Calculated properties

Calculations on VMnFeAl (F-43m) with SCAN+rVV10 (remark: doubtful) yield an average DOS within approximately ±0.4 eV of the Fermi level of 0.569 states/eV per atom, a spin polarization around the Fermi energy of -95.56 % and a max. atomic spin moment m_s of 1.365 μB.

With r2SCAN+D3(BJ), we obtain for a neutral O_i center in MgAgSe2O6 (C2/m) (30-atom cell) an average DOS within approximately ±0.4 eV of the Fermi level of 0.203 states/eV per atom.

With rSCAN, we obtain for a neutral Zr_In center in ScZr9In2 (P4/mmm) (24-atom cell) an average DOS within approximately ±0.4 eV of the Fermi level of 1.180 states/eV per atom.

Calculations on a Sb_Ta center in Ta4N5 (I4/m) (6.25% Sb) with DFT-PBEsol yield an average DOS within approximately ±0.4 eV of the Fermi level of 0.219 states/eV per atom.

Calculations on a neutral Ca_Zr center in CaZrIr2 (P4/mmm) (32-atom cell) with DFT (LDA) yield an average DOS within approximately ±0.4 eV of the Fermi level of 0.383 states/eV per atom.

Calculations on a W_Mn center in Heusler MnCo2Ge (1 in 8) with DFT (LDA) yield an average DOS within approximately ±0.4 eV of the Fermi level of 0.692 states/eV per atom, a spin polarization around the Fermi energy of -9.46 %, a net spin magnetisation per cell of 38.36 μB and a max. atomic spin moment m_s of 2.983 μB.

With DFT (LDA), we obtain for a neutral Ga_Ni center (next to 6 Al and 2 Ga) in Ni6GaAl5 (Cmmm) (36-atom cell) an average DOS within approximately ±0.4 eV of the Fermi level of 0.384 states/eV per atom.

With r2SCAN+rVV10, we obtain for a neutral Co_Cr center in CrCo4Ga3 (P4/mmm) (32-atom cell) an average DOS within approximately ±0.4 eV of the Fermi level of 0.445 states/eV per atom, a spin polarization around the Fermi energy of 25.60 %, a net spin magnetisation per cell of 18.06 μB and a max. atomic spin moment m_s of 2.268 μB.

Calculations on an In_Sn center (12-fold site) in Y2Sn3Sb (I41/amd) (1 in 12) with DFT-HSE06 yield an average DOS within approximately ±0.4 eV of the Fermi level of 0.328 states/eV per atom.

With DFT-PBEsol, we obtain for Sn3GeSi12 (Cm) (remark: doubtful: it relaxed to a cell whose proportions differ from the given one's by over 8%) an average DOS within approximately ±0.4 eV of the Fermi level of 0.150 states/eV per atom.

With DFT-PBEsol, we obtain for Pt substituting for Cu (site 3 of 3) in VPd6Cu5 (C2/m) (1 in 15) an average DOS within approximately ±0.4 eV of the Fermi level of 0.681 states/eV per atom.

Calculations on a neutral Rh_Ge center in Mn2Rh3Ge (P-3m1) (36-atom cell) with DFT-r2SCAN yield an average DOS within approximately ±0.4 eV of the Fermi level of 0.485 states/eV per atom, a spin polarization around the Fermi energy of 47.18 %, a net spin magnetisation per cell of 55.24 μB and a max. atomic spin moment m_s of 3.861 μB.

Calculations on a Ga_C center (site 2 of 2) in Si7C (Cm) (1 in 4) with MS-B86bl yield an average DOS within approximately ±0.4 eV of the Fermi level of 0.139 states/eV per atom.

With DFT (LDA), we obtain for a Ru_Ir center in Mn2IrCo2PtAl2 (P-4m2) (1 in 4) an average DOS within approximately ±0.4 eV of the Fermi level of 0.496 states/eV per atom, a spin polarization around the Fermi energy of 57.67 %, a net spin magnetisation per cell of 34.94 μB and a max. atomic spin moment m_s of 3.177 μB.

Calculations on a Be_Pd center in δ-Pd2Al3 (P-3m1) (1 in 18) with DFT-r2SCAN yield an average DOS within approximately ±0.4 eV of the Fermi level of 0.217 states/eV per atom.

Calculations on a neutral Nb vacancy (next to 1 Ge and 13 Nb) in Nb8Ge (Fmmm) (36-atom cell) with DFT-PBEsol yield an average DOS within approximately ±0.4 eV of the Fermi level of 1.007 states/eV per atom.

With MS-B86bl, we obtain for Zr substituting for V in CV2 (P-3m1) (1 in 18) an average DOS within approximately ±0.4 eV of the Fermi level of 0.590 states/eV per atom.

Calculations on HfZr3Ti4Ge4 (Amm2) with SG4 yield an average DOS within approximately ±0.4 eV of the Fermi level of 0.944 states/eV per atom.

With HSE12s, we obtain for Cu3Au-type PdCu3 an average DOS within approximately ±0.4 eV of the Fermi level of 0.230 states/eV per atom.

With DFT-HSE06, we obtain for a neutral Sc interstitial in Sc8InS4 (I4/m) (26-atom cell) an average DOS within approximately ±0.4 eV of the Fermi level of 0.502 states/eV per atom.

With DFT-HSE06, we obtain for Se substituting for P in In3GaPSb3 (R3m) (1 in 4) an average DOS within approximately ±0.4 eV of the Fermi level of 0.107 states/eV per atom.

With DFT-HSE06, we obtain for a Mn_Rh center in RhBiS2 (R-3m) (25% Mn) an average DOS within approximately ±0.4 eV of the Fermi level of 0.214 states/eV per atom, a spin polarization around the Fermi energy of 41.22 % and a max. atomic spin moment m_s of 4.074 μB.

With rev-vdW-DF2, we obtain for P substituting for C (site 4 of 4) in Ta4V3C7 (R-3m) (4.76% P) an average DOS within approximately ±0.4 eV of the Fermi level of 0.468 states/eV per atom.

With DFT-PBEsol, we obtain for L10 NiPt an average DOS within approximately ±0.4 eV of the Fermi level of 1.508 states/eV per atom, a spin polarization around the Fermi energy of -32.41 % and a max. atomic spin moment m_s of 0.703 μB. Measurements on Ni0.5Pt0.5 (alloy, Fm-3m) find an ordered moment of 0.28 μB (for Ni, magnetic diffuse neutron scattering).